First-principles data

Q: What does GLLB-SC give for CdZnTe2 (P-4m2) (+1% uniaxial strain along [110])?
A: The electron effective mass is 0.09 m_e.

Q: What does HSE06+D3(BJ) give for C₆H₆N₄O₂ (P1̄) (-2% biaxial strain parallel to (100)) (remark: doubtful)?
A: The electron effective mass is 3.02 m_e.

Task: estimate the AM05 result for rutile SnO2 (P42/mnm) (-3% biaxial strain in the (100) plane).
Answer: electron effective mass 0.22 m_e
Measurements on unstrained SnO2 (P42/mnm) find an electron mass of 0.3 m_e (density-of-states).

Task: estimate the DFT (PBEsol) result for Bi2S3 (Pccn) (+1.6% biaxial strain in the (001) plane) (remark: doubtful).
Answer: electron effective mass 0.57 m_e
Measurements on Bi2S3 (Pnma) find an electron mass of 0.76 m_e (polycrystal, 3.4e+19 carriers per cm³, 295 K).

Q: What does DFT (LDA) give for SnTiCl₆ (Fm3̄m) (remark: doubtful)?
A: The electron effective mass is 1.42 m_e.

Task: estimate the DFT (PBEsol) result for ScLu₂TaO₇ (Cmcm).
Answer: electron effective mass 1.01 m_e

Q: What does DFT (PBEsol) give for BePb₃S₄ (I4̄2m) (remark: doubtful: the gap is so narrow that the bands may be inverted)?
A: The electron effective mass is 0.91 m_e.

Q: What does r2SCAN+D3(BJ) give for C₁₂H₁₀P₂Te₂ (P1) (pressurized to 4 GPa)?
A: The electron effective mass is 2.05 m_e.

Q: What does rVV10 give for Pd3Nb2S8 (P-3m1)?
A: The electron effective mass is 1.53 m_e.

Task: estimate the DFT (r2SCAN) result for Cd₂Pb₂S₂SeTe (Amm2).
Answer: electron effective mass 0.40 m_e

Q: What does DFT (r2SCAN) give for YHfNO₂ (I2₁2₁2₁)?
A: The electron effective mass is 0.57 m_e.

Task: estimate the r2SCAN+D4 result for C₂H₈N₂ (P2₁/c) (pressurized to 2 GPa).
Answer: electron effective mass 0.59 m_e

Task: estimate the DFT (LDA) result for BaAlInPo4 (P422).
Answer: electron effective mass 0.12 m_e

Task: estimate the DFT (LDA) result for C₈H₇IO₂Ru (P1̄).
Answer: electron effective mass 1.99 m_e

Task: estimate the DFT (PBEsol) result for Ba₂BO₃Br (P321).
Answer: electron effective mass 0.50 m_e

Task: estimate the r2SCAN+D3(BJ) result for NbSeSH (R3m) (ε_[112̄0] = -4.5%, uniaxial) (remark: doubtful).
Answer: electron effective mass 0.68 m_e